{"compound": "orthorhombic Ba₂S₆SnW", "space_group": "Pmn2₁, orthorhombic", "method": "SevenNet-l3i5 (machine-learned potential)", "remark": "doubtful: it relaxed to a cell whose proportions differ from the given one's by over 8%; without LO-TO splitting", "highest phonon wavenumber at q = 0 (without LO–TO splitting) [cm-1]": 331}
{"compound": "orthorhombic OPb", "method": "DD-RSH-CAM", "photon energy at which the absorption coefficient reaches 10 μm⁻¹ [eV]": 3.723, "optical reflectance for 589 nm light [%]": 18.81, "n at 589 nm": 2.532, "extinction coefficient k at 589 nm": 0.000, "n at 193 nm": 1.966, "extinction coefficient k at 193 nm": 1.635, "measured": "refractive index = 2.61 (mineral optics)"}
{"compound": "Ni5Ge", "space_group": "C2/m", "system": "+2% biaxial strain in the (100) plane, other dimensions held", "method": "r2SCAN meta-GGA", "total magnetic moment per atom [μB per atom]": 0.3}
{"compound": "orthorhombic AgPt₂", "space_group": "Cmmm, orthorhombic", "method": "DFT-LDA", "remark": "doubtful: it includes the strain energy of another functional's geometry", "energy relative to the ordered I4/mmm structure [meV per atom]": 25.03}
{"compound": "trigonal BiI₆KMg", "space_group": "P312, trigonal", "system": "under biaxial strain of +0.5% in the (0001) plane", "method": "DFT (PBEsol)", "CBM effective mass [m_e]": 0.91}
{"compound": "tetragonal AuRuSc₂", "space_group": "P4/mmm, tetragonal", "method": "PET-OMAD-S (machine-learned potential)", "cell volume per atom [Å³ per atom]": 17}
{"compound": "rhombohedral Ca₂O₆SeZn", "space_group": "R3̄, rhombohedral", "method": "HSE06 hybrid DFT", "calculated bandgap energy [eV]": 3.3}
{"compound": "tetragonal Ba₂IrO₄", "space_group": "I4/mmm, tetragonal", "system": "under biaxial strain of +1.6% in the (100) plane", "method": "HSE06 hybrid DFT", "cell volume per atom [Å³ per atom]": 15}
{"compound": "LiZnCdGaSe4", "space_group": "I-4", "system": "+1.5% biaxial strain in the (110) plane", "method": "B1WC", "calculated E_g^dir [eV]": 2.278}
{"compound": "orthorhombic Ba₂BiLi₂Sb", "space_group": "Imma, orthorhombic", "system": "under biaxial strain of +2% in the (001) plane", "method": "DFT-LDA", "calculated E_g^dir [eV]": 0.535}
{"compound": "2H-CrCuO₂", "system": "90° spin-spiral state", "method": "DFT (PBEsol)", "calculated bandgap energy [eV]": 1.0, "measured": "CrCuO2 (R-3m): band gap = 3.2 eV"}
{"compound": "tetragonal CrPPt₆", "space_group": "P4/mmm, tetragonal", "method": "DFT (PBEsol)", "cell volume per atom [Å³ per atom]": 15}
{"compound": "AgTaO3", "space_group": "C2/m", "system": "at 6 GPa", "method": "DFT (PBEsol)", "CBM effective mass [m_e]": 0.50}
{"compound": "trigonal CdCl₆CsIn", "space_group": "P312, trigonal", "method": "DFT-LDA", "cell volume per atom [Å³ per atom]": 30}
{"compound": "RbKCu2H4", "space_group": "F-43m", "method": "PET-OMat-S (machine-learned potential)", "cell volume per atom [Å³ per atom]": 15}
{"compound": "Au2Si", "space_group": "Fm-3m", "method": "RPA@r2SCAN", "formation energy per atom [eV/atom]": 0.2}